DFT results

r2SCAN+D3(BJ) run on TiSn2S6 (R-3) finished: cell volume per atom = 22.0 Å^3/atom
PET-OMat-S (machine-learned potential) run on Hf2NbSn (Cmcm) finished: Hill-averaged shear modulus G_H = 51.17 GPa, E_Hill = 134.8 GPa, ν_VRH = 0.317, polycrystalline P-wave velocity = 4.099 km/s, v_t (polycrystal) = 2.121 km/s, θ_D from the mean sound velocity = 257.2 K
GGA-PBEsol run on Ni3GaVSe8 (R3m) finished: density of states within about 0.4 eV of the Fermi energy = 0.527 states/eV per atom
r²SCAN run on SnGePb4 (Cm), at 2 GPa finished: density of states within about 0.2 eV of the Fermi energy = 0.177 states/eV per atom
PET-OMAD-S (machine-learned potential) run on Rb2PbTe2 (Ibam) finished: cell volume per atom = 45.7 Å^3/atom
r²SCAN run on Ga5SiTe4 (I4/m) finished: D_calc = 5.608 g/cm^3, mean distance to the closest neighbouring atom = 2.592 angstrom, length of lattice vector a = 10.21 angstrom, cell length c = 5.036 angstrom, average Ga-site bond length (6 nearest neighbors) = 2.973 angstrom
HSE run on NaCu2VS4 (P-42m), on the lattice of NaCu2VSe4 finished: mean distance to the closest neighbouring atom = 2.312 angstrom, average S-site bond length (3 nearest neighbors) = 2.296 angstrom
GGA-PBEsol run on BaMnAs2 (I4/mmm), at 1.5 GPa finished: net spin moment = 0.00 μ_B/atom
LDA (VWN) run on zinc antimonate (P-31m) finished: theoretical band gap = 1.33 eV; vs experimental value: ZnSb2O6 (P42/mnm): band gap 3.35 eV (powder, UV-vis diffuse reflectance)
AM05 run on AlB3N3P (Amm2) (remark: doubtful: it includes the strain energy of another functional's geometry) finished: ΔE_f = -0.36 eV per atom
r²SCAN run on Ti4CN (Cmmm) finished: density of states within about 0.2 eV of the Fermi energy = 0.523 states/eV per atom
GGA-PBEsol run on Hg2MgSTe2 (I-4m2) finished: D_calc = 6.369 g/cm^3, mean distance to the closest neighbouring atom = 2.685 angstrom, length of lattice vector a = 4.468 angstrom, cell length c = 18.62 angstrom, average Mg-site bond length (4 nearest neighbors) = 2.768 angstrom
r2SCAN+D3(BJ) run on C20H46N2O2Zn2 (P-1) (remark: doubtful: the cell isn't fully relaxed) finished: ΔE_f = -0.23 eV per atom
OFR2 run on platinum (R-3m) finished: density of states within about 0.2 eV of the Fermi energy = 1.801 states/eV per atom, Fermi-surface average of v_F = 3.584 10⁵ m/s
PET-OMat-S (machine-learned potential) run on Fe2CoPt (I4/mmm) finished: bulk modulus B = 131 GPa
GGA-PBEsol run on Na2Nb2Se3Te (P3m1) finished: electron effective mass = 0.52 m_e
SevenNet-0+D3(BJ) (machine-learned potential) run on C13H17F2N5O2Pt (P-1) (remark: doubtful: it relaxed to a cell whose proportions differ from the given one's by over 8%; without LO-TO splitting) finished: top zone-centre optical mode = 3269 cm-1
r²SCAN run on CdZn3S2Se2 (Pmm2) finished: v_t (polycrystal) = 2.338 km/s, θ_D from the mean sound velocity = 276.4 K
MS2 run on CClP (I4mm), at 1.5 GPa finished: electron effective mass = 0.92 m_e
r2SCAN+D3(BJ) run on KSbI4 (C2/m), +0.75% biaxial strain in the (100) plane finished: cell volume per atom = 43.3 Å^3/atom
DFT-LDA run on TaNi (Pm-3m), on the lattice of TaCu finished: net spin moment = 0.00 μ_B/atom
HSE run on K2O8IBr (I-4m2) finished: theoretical band gap = 4.62 eV
GGA-PBEsol run on ZrNiCuSi2 (I-4m2) finished: density of states within about 0.2 eV of the Fermi energy = 0.276 states/eV per atom, Hill-averaged shear modulus G_H = 92.03 GPa, E_Hill = 234.8 GPa, elastic stiffness coefficient c11 = 267.0 GPa, elastic stiffness coefficient c12 = 111.9 GPa, elastic stiffness coefficient c13 = 131.1 GPa
DFT-LDA run on Sr2MnNbO6 (Fm-3m), started as Fm-3m finished: density of states within about 0.2 eV of the Fermi energy = 0.300 states/eV per atom, spin polarisation of the electronic states near the Fermi level = 16.25 %, maximum atom-resolved spin moment = 2.825 Bohr magnetons
DFT-LDA run on TiCo5Al4 (P4/mmm) finished: net spin moment = 0.00 μ_B/atom
rVV10 run on C7H7BrN2S (P-1), at 2 GPa finished: hole eff. mass (directional harmonic avg.) = 2.736 m_e
HSE run on Re3Pt12Co (P4/mmm) (remark: doubtful) finished: cell volume per atom = 15.0 Å^3/atom
GGA-PBEsol run on oP10-iron tetraboride, -1.5% biaxial strain in the (001) plane finished: cell volume per atom = 6.9 Å^3/atom; vs experimental value: unstrained FeB4 (Pnnm): volume 7.28 Å³/atom (diffraction)
r²SCAN run on TaNbVWTe8 (Cm), +4.5% biaxial strain in the (100) plane, other dimensions held finished: theoretical band gap = 0.00 eV
r²SCAN run on Y2AsSb (P3m1), at 3 GPa finished: density of states within about 0.2 eV of the Fermi energy = 0.142 states/eV per atom
v2-sregTM run on ZnAs2Te (R3m), +1% biaxial strain in the (0001) plane, other dimensions held finished: theoretical band gap = 0.50 eV
GGA-PBEsol run on Li8Ba2Bi3Sb (Pm) finished: cell volume per atom = 24.9 Å^3/atom